DFT results

Formula; Symmetry; System; Functional; Remark; Result; lab value
In₂AlP₂Sb; No. 119; on the lattice of Ga2AlP2Sb; HSE06@PBE; -; calculated electronic band gap 1.40 eV; -
Ag2Sn; Fm-3m; -; MACE-MPA-0 (machine-learned potential); -; V/N 23.6 Å3/atom; -
Sc₄Ag₃Rh; No. 229; -; PET-OMAD-S (machine-learned potential); -; V/N 18.4 Å3/atom; -
calcite-type GaBO₃; -; -; DFT (PBEsol); -; B0 202 GPa; -
HfMoSi; P3m1; -; r2SCAN meta-GGA; without LO-TO splitting; highest phonon wavenumber at q = 0 (without LO–TO splitting) 429 cm-1; -
Zr₃Sn; No. 223; on the lattice of Nb3Sn; r2SCAN meta-GGA; -; "nearest-neighbor distance averaged over all atoms 2.729 angstrom; ⟨dNN⟩ (Zr site, 14-fold coordination) 3.081 angstrom"; -
cassiterite (SnO₂); -; -; DFT (PBE); -; directional harmonic mean hole mass ⟨1/mh*⟩⁻¹ 1.514 m₀; -
zinc-blende Si₀.₅Ge₀.₅; -; -1% biaxial strain in the (001) plane; DFT (PBEsol); -; "directional harmonic mean hole mass ⟨1/mh*⟩⁻¹ 0.149 m₀; GH 57.90 GPa; modulus of elasticity (Hill average) 141.8 GPa; strain energy per atom 2.069 meV atom⁻¹; avg. in-plane stress (+ = tension) -1.531 GPa"; -
TiMo₅Pt₂; No. 115; -; DFT (PBEsol); without LO-TO splitting; highest phonon wavenumber at q = 0 (without LO–TO splitting) 337 cm-1; -
Sc₂GaN₃; No. 139; -1.5% uniaxial strain along [001]; DFT (PBEsol); -; "vL (polycrystal) 8.845 km/s; transverse elastic wave velocity in the polycrystal 5.279 km/s; elastic Debye temperature θD 791.9 K"; -
Ti2InGe; P63/mmc; -; PW91; -; mean density of states in a window of roughly ±0.2 eV centred on EF 0.623 states/eV per atom; -
NiSn₂; No. 164; -; DFT (PBEsol); -; lowest Γ-point phonon frequency excluding acoustic modes (imaginary reported as negative) 85.99 cm-1; -
half-Heusler YNiSb; -; +3% uniaxial strain along [001]; HSEsol; -; calculated electronic band gap 0.37 eV; -
CaPd2P2; Fmmm; -; PET-OMAD-S (machine-learned potential); -; "GH 51.92 GPa; modulus of elasticity (Hill average) 136.1 GPa; maximum phonon frequency at Γ (simulation cell) 451.3 cm-1; Poisson's ratio (Voigt–Reuss–Hill average) 0.310; vL (polycrystal) 5.422 km/s; transverse elastic wave velocity in the polycrystal 2.843 km/s"; -
PbSb₂O₆; No. 162; -; LDA (VWN); -; calculated electronic band gap 1.90 eV; band gap 3.54 eV (powder, UV-vis diffuse reflectance)
zinc-blende CdSe; -; +1% biaxial strain in the (001) plane; PET-OMAD-S (machine-learned potential); -; "strain energy per atom 0.684 meV atom⁻¹; avg. in-plane stress (+ = tension) 0.392 GPa"; -
quartz (SiO₂); No. 152; -; revPBE+D3(BJ); -; E − E_rutile -49.78 meV atom⁻¹; -
fluorite CdF₂; -; +2.4% biaxial strain in the (001) plane; r2SCAN meta-GGA; -; average electron effective mass 0.40 m₀; unstrained CdF2 (Fm-3m): electron mass 0.4 m_e
Pd; No. 225; +0.75% biaxial strain in the (001) plane; r2SCAN meta-GGA; -; "basal-plane resistivity due to electron-phonon scattering at 300 K 9.768 μΩ cm; c-axis resistivity due to electron-phonon scattering at 300 K 9.988 μΩ cm; λe-ph 0.403; electronic MFP λe (T = 300 K) 7.609 nm"; unstrained Pd (Fm-3m): resistivity 10.8 μΩ cm (293 K), resistivity 10.8 μΩ cm (bulk value)
fcc Ag; -; +1.5% biaxial strain in the (001) plane; SevenNet-l3i5 (machine-learned potential); -; V/N 18.2 Å3/atom; unstrained Ag (Fm-3m): volume 17.05 Å³/atom (293 K, diffraction)
ordered In₀.₂₅Ga₀.₅Al₀.₂₅As; No. 121; -; DFT-LDA; -; V/N 23.5 Å3/atom; -
Ti₂NbCN₂; No. 156; -; DFT (PBE); doubtful: it includes the strain energy of another functional's geometry; formation enthalpy -1.28 eV/atom; -
LiNO3; R-3c; -; DFT (PBEsol); -; "a-axis lattice constant 4.688 angstrom; unit cell dimension c 14.89 angstrom; density 2.424 g/cm3; nearest-neighbor distance averaged over all atoms 1.435 angstrom"; a = 4.692, c = 15.22 Å, density 2310 kg/m³ (solid near melting temperature)
LiPdGa₂; No. 225; -; DFT (PBEsol); -; V/N 14.1 Å3/atom; volume 13.87 Å³/atom (diffraction)